Computed values

## Ta2Cr (space group I4/mmm), -0.5% uniaxial strain along [110]
HSEsol+SOC results
calculated Eg: 0.0 eV

## IrMn (space group P4/mmm)
HSE06 results
aggregate compressional wave velocity VP: 4.528 km/s
aggregate shear-wave velocity VS: 2.431 km/s
elastic-constant Debye temperature TD: 331.7 K

## FePtPd2 (space group P3m1)
EAM (force field) results
elastic tensor component C44: 43.24 GPa
Hill-averaged Poisson ratio: 0.377
aggregate compressional wave velocity VP: 4.458 km/s
aggregate shear-wave velocity VS: 1.978 km/s
elastic-constant Debye temperature TD: 277.1 K

## Ca2Sc3S6 (space group C2/m)
PBEsol results
compression modulus: 67 GPa

## CuSiSbS (space group R3m)
MACE-MPA-0+D3(BJ) (machine-learned potential) results
lowest Γ-point phonon frequency excluding acoustic modes (imaginary reported as negative): 63.42 cm^-1

## RuBaSbO6 (space group P312, trigonal)
PBEsol results
V/N: 15 Å³ per atom

## YLi2SbS4 (space group I-4m2, tetragonal)
PBEsol results
calculated Eg: 0.0 eV

## RuTlNaF6 (space group F-43m, cubic)
r2SCAN results
net spin moment: 0.2 μB/atom

## HfBaSe3 (space group Amm2, orthorhombic)
r2SCAN results
E_f: -1.9 eV per atom

## Ga2Ir3Nb (space group P4/mmm, tetragonal), pressurized to 5 GPa
r2SCAN-L results
V/N: 14 Å³ per atom

## AgFr2Br6 (space group Fm-3m, cubic)
r2SCAN results
average DOS within approximately ±0.2 eV of the Fermi level: 0.441 states/eV per atom

## MnO2 (manganese dioxide) (space group Pnnm, orthorhombic), (001) biaxial strain, ε = +1.5%
PBEsol results
net spin moment: 0.0 μB/atom

## IrFePt6 (space group P-3m1, trigonal)
PBEsol results
calculated Eg: 0.0 eV

## Zr3S5Se (space group P3m1, trigonal)
r2SCAN+D3(BJ) results
E_f: -1.6 eV per atom

## Co5Zr (space group P6/mmm, hexagonal)
LDA results
remark: doubtful: it includes the strain energy of another functional's geometry
E_f: -0.1 eV per atom

## TlY3 (space group Pm-3m, cubic), (111) biaxial strain, ε = +1.5%
TPSS results
V/N: 29 Å³ per atom

## Y4SeS2 (space group R-3m, rhombohedral)
HSE06 results
E_f: -1.9 eV per atom

## WZn7 (space group Fm-3m)
PET-OMAD-S (machine-learned potential) results
remark: without LO-TO splitting
top zone-centre optical mode: 239 cm^-1

## CuLi2AsS4 (space group I-42m, tetragonal)
r2SCAN results
cell length a: 5.265 Å
unit-cell edge length c: 11.07 Å
mass per unit volume: 3.036 g/cm3
⟨dNN⟩: 2.261 Å

## W4Al (space group I4/m, tetragonal)
PET-OMat-S (machine-learned potential) results
compression modulus: 250 GPa

## FeCr3 (space group P63/mmc, hexagonal)
optPBE-vdW results
remark: doubtful: it includes the strain energy of another functional's geometry
E_f: 0.3 eV per atom

## Hg2SiSe4 (space group I-42m)
MACE-MPA-0 (machine-learned potential) results
elastic tensor component C44: 17.31 GPa
Hill-averaged Poisson ratio: 0.362
aggregate compressional wave velocity VP: 2.483 km/s
aggregate shear-wave velocity VS: 1.156 km/s
elastic-constant Debye temperature TD: 125.5 K

## Zn2GaIn (space group Pmma)
optB88-vdW results
remark: doubtful: it includes the strain energy of another functional's geometry
E_f: 0.1 eV per atom

## FeLa2Ba (space group R-3m, rhombohedral)
r2SCAN results
elastic tensor component C44: 5.20 GPa

## C14H14N4O4 (space group P-1), +1.5% biaxial strain in the (001) plane
HSE06+D3(BJ) results
calculated Eg: 3.1 eV

## Pt2ZrVS8 (space group P3m1, trigonal)
PBEsol+DMFT results
largest screened d-shell local moment in the paramagnetic phase: 1.107 Bohr magnetons
largest equal-time local magnetic moment of any d shell: 1.985 Bohr magnetons
quasiparticle mass enhancement factor m*/mb: 1.906

## AlYB2O6 (space group R-3, rhombohedral)
optB86b-vdW results
calculated Eg: 5.5 eV

## K6Fe2O5 (space group Cm)
PBEsol results
maximum local spin moment: 2.886 Bohr magnetons

## InAu2 (space group Pnma, orthorhombic)
PBEsol results
V/N: 19 Å³ per atom

## C12H12CrO6 (space group R3)
PET-OMAD-S+D3(BJ) (machine-learned potential) results
V/N: 10 Å³ per atom
expt.: volume 10.30 Å³/atom (293 K, diffraction)

## MnMg2N3 (space group P-1, triclinic)
PBEsol+DMFT results
largest screened d-shell local moment in the paramagnetic phase: 0.804 Bohr magnetons
largest equal-time local magnetic moment of any d shell: 1.956 Bohr magnetons
quasiparticle mass enhancement factor m*/mb: 2.103

## PbNb7 (space group I4/mmm, tetragonal)
MACE-MPA-0 (machine-learned potential) results
remark: without LO-TO splitting
top zone-centre optical mode: 197 cm^-1